Computed values

orthorhombic barium monosilicide (BaSi) (space group Cmcm)
functional: DFT (PBEsol)
atomic volume: 30.0 A^3/atom
experimental value: volume = 30.97 Å³/atom (diffraction)

monoclinic InAlP2 (space group Cm)
functional: DFT (PBE)
atomic volume: 23.4 A^3/atom

Bi2Sb2Se3Te3 (space group Cm)
functional: PET-OMAD-S+D3(BJ) (machine-learned potential)
atomic volume: 28.1 A^3/atom

monoclinic Ga5P2N2As (space group Cm)
functional: PET-MAD-S 1.6 (machine-learned potential)
atomic volume: 16.6 A^3/atom

monoclinic Ti3ZrCrN5 (space group Cm)
functional: DFT (PBEsol)
atomic volume: 9.7 A^3/atom

InGaAsBi (space group R3m)
functional: PET-OMat-S (machine-learned potential)
atomic volume: 31.5 A^3/atom

monoclinic Sn2GeSiO8 (space group C2)
functional: DFT (PBE)
atomic volume: 17.6 A^3/atom

hexagonal boron monoarsenide (BAs) (space group P63/mmc)
functional: rev-vdW-DF2
atomic volume: 18.5 A^3/atom
experimental value: BAs (F-43m): volume = 13.63 Å³/atom (diffraction)

zinc-blende AlP (space group F-43m)
functional: r2SCAN meta-GGA
atomic volume: 20.6 A^3/atom

monoclinic HfZrS4 (space group P2/m)
functional: MACE-MPA-0+D3(BJ) (machine-learned potential)
atomic volume: 21.8 A^3/atom

tetragonal Zr3Si2 (space group P4/mbm)
functional: PET-OMat-S (machine-learned potential)
atomic volume: 18.7 A^3/atom

trigonal InGaSe2 (space group P-3m1)
functional: PET-OMat-S+D3(BJ) (machine-learned potential)
atomic volume: 27.0 A^3/atom

monoclinic IrPtGeSi (space group P21/m)
functional: DFT (PBE)
atomic volume: 15.7 A^3/atom

trigonal Cd2Hg2SeTe3 (space group P3m1)
functional: Stillinger-Weber (force field)
atomic volume: 32.4 A^3/atom

GaAl3Sb4 (space group R3m)
functional: DFT (PBE)
atomic volume: 30.2 A^3/atom

monoclinic GeSi3C4 (space group Cm)
functional: DFT (PBE)
atomic volume: 11.4 A^3/atom

C54-titanium disilicide
functional: r2SCAN meta-GGA
atomic volume: 14.0 A^3/atom
experimental value: volume = 14.14 Å³/atom (diffraction)

rutile-type zirconium(IV) oxide (space group P42/mnm)
functional: DFT (PBEsol)
atomic volume: 12.7 A^3/atom
experimental value: ZrO2 (P21/c): volume = 11.70 Å³/atom (diffraction)

LiNbO3-type magnesium metasilicate
functional: DFT (PBEsol)
atomic volume: 8.4 A^3/atom
experimental value: MgSiO3 (Pbca): volume = 10.42 Å³/atom (diffraction)

zirconium sulfocarbide MAX phase
functional: PET-OMat-S (machine-learned potential)
atomic volume: 15.5 A^3/atom
experimental value: volume = 15.12 Å³/atom (diffraction)

cubic nickel (Ni) (space group Fm-3m)
functional: DFT (PBE)
atomic volume: 10.9 A^3/atom
experimental value: volume = 10.94 Å³/atom (293 K, diffraction)

hexagonal ScHf4AlN2 (space group P-6m2)
functional: SevenNet-l3i5 (machine-learned potential)
atomic volume: 16.5 A^3/atom

MgZnO2 (space group P-4m2)
functional: DFT-LDA
atomic volume: 11.5 A^3/atom

monoclinic ScGaN2 (space group Cm)
functional: DFT (PBEsol)
atomic volume: 12.4 A^3/atom